{"formula": "Hf₃S₄Se₂", "sg": "#164", "case": "-1% biaxial strain in the (0001) plane", "xc": "r2SCAN meta-GGA", "theoretical E_gap [eV]": 0.20}
{"formula": "Ag₃Sb", "sg": "#25", "case": "+1% uniaxial strain along [001]", "xc": "r2SCAN meta-GGA", "cell parameter a [Å]": 3.262, "lattice constant b [Å]": 4.684, "lattice parameter c [Å]": 5.171, "D_calc [g/cc]": 9.360, "mean NN distance [Å]": 2.921, "minimum first-shell coordination distance d_min of Ag [Å]": 2.895, "measured": "Ag3Sb (Pmm2): a = 3.008, b = 4.828, c = 5.214 Å (diffraction, on the paper's own axes); unstrained Ag3Sb (dyscrasite, Pmm2): density 9.74 g/cm³"}
{"formula": "CuCdSe₂", "sg": "#160", "xc": "PET-OMat-S (machine-learned potential)", "lowest ω_opt(Γ) (< 0 if imaginary) [cm⁻¹]": 41.06}
{"formula": "ZrHf₂S₄Se₂", "sg": "#156", "xc": "PBE+D3(BJ)", "CBM effective mass [m0]": 0.51}
{"formula": "LaLuCO", "sg": "#160", "case": "-1.5% uniaxial strain along [0001]", "xc": "DFT (PBEsol)", "strain-induced change in total energy [meV atom⁻¹]": 1.928, "uniaxial stress (tension positive) [GPa]": -2.420}
{"formula": "AlBCS", "sg": "#156", "xc": "rVV10", "lowest ω_opt(Γ) (< 0 if imaginary) [cm⁻¹]": -64.53}
{"formula": "BaSrTi₂O₆", "sg": "#225", "case": "+1.5% biaxial strain in the (001) plane, other dimensions held", "xc": "DFT (PBE)", "strain-induced change in total energy [meV atom⁻¹]": 6.252, "avg. in-plane stress (+ = tension) [GPa]": 5.443}
{"formula": "Sc₂ZnSnO₆", "sg": "#187", "xc": "HSE06 hybrid DFT", "theoretical E_gap [eV]": 1.66}
{"formula": "SnSi2O6", "sg": "C2", "case": "-2.4% biaxial strain in the (100) plane", "xc": "SevenNet-l3i5 (machine-learned potential)", "average volume per atom [Å³ per atom]": 14.3}
{"formula": "Ag₂PbGeTe₄", "sg": "#40", "xc": "optB88-vdW", "theoretical E_gap [eV]": 0.61}
{"formula": "ScGa₂AlO₆", "sg": "#123", "xc": "MACE-MPA-0 (machine-learned potential)", "remark": "without LO-TO splitting", "highest-frequency Γ mode without LO–TO splitting [cm⁻¹]": 756}
{"formula": "SnPtTe₄", "sg": "#156", "xc": "PBE+D3(BJ)", "C33 [GPa]": 64.19, "C44 [GPa]": 10.23, "polycrystalline Poisson's ratio ν (Hill average)": 0.350}
{"formula": "NaBiH6", "sg": "R-3", "case": "-1.5% biaxial strain in the (0001) plane", "xc": "DFT (PBE)", "remark": "doubtful", "average volume per atom [Å³ per atom]": 13.7}
{"formula": "ZrPCl", "sg": "#156", "xc": "DFT-LDA", "average volume per atom [Å³ per atom]": 22.0}
{"formula": "ordered TiS₀.₅Se₁.₅", "sg": "#156", "xc": "rev-vdW-DF2", "C44 [GPa]": 4.98, "polycrystalline Poisson's ratio ν (Hill average)": 0.313}
{"formula": "BiSb₃Se₂Te₄", "sg": "#8", "xc": "HSE06@PBE", "remark": "doubtful: the gap is so narrow that the bands may be crossed or inverted", "theoretical E_gap [eV]": 0.05}